crystal & method & mean atomic volume [Å³ per atom] & measured \\
\hline
rock-salt tantalum(IV) carbide & CHGNet 0.3.0 (machine-learned potential) & 11.3 & volume = 11.04 Å³/atom (diffraction) \\